Computed values

Task: estimate the r2SCAN meta-GGA result for TiHfSr2O6 (Pmm2, no. 25) (biaxially strained by +3% in the (010) plane, cell otherwise fixed).
Answer: mean distance to the closest neighbouring atom 2.109 Å, shortest Ti nearest-neighbour distance 1.815 Å and maximum first-shell Ti–neighbour separation r_max 2.364 Å

Task: estimate the PBE0@PBE result for Cd3SeTe2 (I-4m2, no. 119) (ε_biax = +0.8% in the (001) plane) (remark: doubtful: the k-mesh, or the interpolation on it, may be too coarse).
Answer: calculated direct band gap 1.942 eV

Task: estimate the MACE-MPA-0 (machine-learned potential) result for Sr2ZrGeO6 (Amm2) (remark: doubtful: the cell is unstable against strain in DFT).
Answer: polycrystalline shear modulus in the Voigt-Reuss-Hill approximation 50.22 GPa, Young's modulus E in the Hill approximation 129.4 GPa, VRH Poisson's ratio 0.289, isotropic aggregate VP 5.632 km s⁻¹, isotropic aggregate VS 3.069 km s⁻¹ and Debye temperature (elastic) 427.5 K

Task: estimate the DFT (PBEsol) result for NbV2TiO8 (Pm, no. 6).
Answer: total magnetic moment per atom 0.21 μ_B/atom

Task: estimate the RPBE result for GaFeMo (I4mm, no. 107) (remark: doubtful).
Answer: E_f -0.01 eV atom⁻¹

Q: What does MACE-MPA-0 (machine-learned potential) give for Li4Cu2AgAl (R-3m)?
A: The average volume per atom is 14.3 Å^3/atom.

Q: What does HSE06@PBE give for RuZrN2 (R-3m, no. 166)?
A: The calculated electronic band gap is 1.72 eV.

Q: What does PBE+U give for Zn2Mg3O5 (R-3m, no. 166) (under an applied pressure of 8 GPa)?
A: The orientationally averaged effective hole mass (harmonic average) is 1.311 m_e.

Q: What does DFT (PBEsol) give for TiSn2SiO8 (Cmm2, no. 35)?
A: The lowest zone-center optical phonon frequency (negative if imaginary) is 130.4 cm^-1, the mean clamped-ion dielectric constant is 5.008 and the isotropically averaged refractive index n(λ → ∞) is 2.238.

Task: estimate the HSE06@PBE result for Sn2SrCaO6 (P4/mmm, no. 123).
Answer: calculated direct band gap 4.236 eV

Task: estimate the DFT (PBEsol) result for Sn2SSe (R-3m, no. 166) (ε_biax = -1.5% in the (11-20) plane) (remark: without LO-TO splitting).
Answer: highest optical phonon frequency at Γ 189 cm^-1

Task: estimate the DFT-LDA result for rutile ZnF2 (uniaxial strain ε = -3% along [001]).
Answer: calculated direct band gap 3.371 eV
In experiments on unstrained ZnF2 (P42/mnm), the band gap is 7.0 eV.

Task: estimate the PET-OMat-S (machine-learned potential) result for BiAlSr2O6 (Fm-3m, no. 225).
Answer: average volume per atom 13.1 Å^3/atom

Q: What does r2SCAN meta-GGA give for Ru2ThGe2 (I4/mmm, no. 139) (uniaxial strain ε = +1.6% along [110])?
A: The lowest zone-center optical phonon frequency (negative if imaginary) is 87.34 cm^-1.

Task: estimate the DFT (PBEsol) result for Nb (Im-3m).
Answer: single-crystal elastic constant C44 18.27 GPa
When it is measured, the C44 is 28.2 GPa (bcc, single crystal, 298 K).

Task: estimate the DFT (PBE) result for NbW3 (Pm-3m, no. 221) (remark: doubtful: the cell is unstable against strain in DFT).
Answer: single-crystal elastic constant C11 -38.93 GPa, single-crystal elastic constant C12 395.9 GPa and single-crystal elastic constant C44 -181.3 GPa

Task: estimate the DFT-LDA result for Zr3TiSe8 (Pmm2).
Answer: density 5.987 g/cm3, mean distance to the closest neighbouring atom 2.615 Å, lattice constant a 4.480 Å, lattice parameter b 9.079 Å, lattice parameter c 6.500 Å and mean distance between the Se site and its first-shell neighbors 2.914 Å

Q: What does DFT (PBEsol) give for HgSrF3 (R3c, no. 161)?
A: The average DOS within approximately ±0.2 eV of the Fermi level is 0.376 states/eV per atom.

Task: estimate the HSE06 hybrid DFT result for Pb4SSeTe2 (R3m, no. 160) (remark: doubtful: the step to a band edge, which was taken from another method's bands, may not hold here).
Answer: calculated electronic band gap 0.74 eV

Task: estimate the MEAM (force field) result for Cu3Au-type Cu3Pd (ε_biax = +1% in the (111) plane).
Answer: average volume per atom 12.2 Å^3/atom
In experiments on unstrained Cu3Pd (Pm-3m), the volume is 12.56 Å³/atom (diffraction).

Task: estimate the rVV10 result for GeInSbS4 (R3m, no. 160).
Answer: density 4.413 g/cm3, mean distance to the closest neighbouring atom 2.636 Å, lattice constant a 3.894 Å, lattice parameter c 37.61 Å and mean bond length between the In site and its 6 nearest neighbours 2.702 Å

Q: What does HSE06 hybrid DFT give for NiLiO6Cl (P312, no. 149)?
A: The calculated direct band gap is 2.947 eV.

Task: estimate the DFT (PBE) result for Al5V2Ge5 (Cmcm, no. 63).
Answer: lattice constant a 5.416 Å, lattice parameter b 13.01 Å and lattice parameter c 11.40 Å
Measurements on it find a = 5.407, b = 12.978, c = 11.362 Å (293 K, diffraction, on the paper's own axes).

Q: What does DFT (PBEsol) give for Si2CGe (P-4m2, no. 115) (uniaxial strain ε = +2% along [110])?
A: The average volume per atom is 15.1 Å^3/atom.

Task: estimate the rSCAN result for NbTaN2 (P-6m2, no. 187).
Answer: average DOS within approximately ±0.2 eV of the Fermi level 0.046 states/eV per atom

Q: What does DFT (PBEsol) give for TiZrO4 (R-3m, no. 166)?
A: The lattice constant a is 3.515 Å, the lattice parameter c is 16.80 Å, the density is 5.628 g/cm3 and the mean distance to the closest neighbouring atom is 2.088 Å.
When TiZrO4 (orthorhombic, Pbcn) is measured, the density is 5.06 g/cm³.

Task: estimate the optB88-vdW result for WSeTe (Cm) (+1.6% biaxial strain in the (001) plane).
Answer: average electron effective mass 0.54 m_e

Task: estimate the PBE+D3(BJ) result for Zr2SeTe3 (P3m1, no. 156).
Answer: K0 35 GPa

Task: estimate the HSE06@PBE result for Ga2Al2P3As (Pm, no. 6) (under an applied pressure of 1 GPa).
Answer: calculated electronic band gap 1.92 eV

Q: What does DFT-LDA give for TiSi2O6 (C222, no. 21) (ε_biax = +2.4% in the (100) plane)?
A: The average electron effective mass is 2.57 m_e.

Q: What does r2SCAN meta-GGA give for WMo2NbS8 (P-6m2, no. 187) (remark: doubtful)?
A: The average DOS within approximately ±0.4 eV of the Fermi level is 0.182 states/eV per atom.

Q: What does r2SCAN meta-GGA give for Li2Ge5 (P4/mbm, no. 127)?
A: The E_f is -0.02 eV atom⁻¹.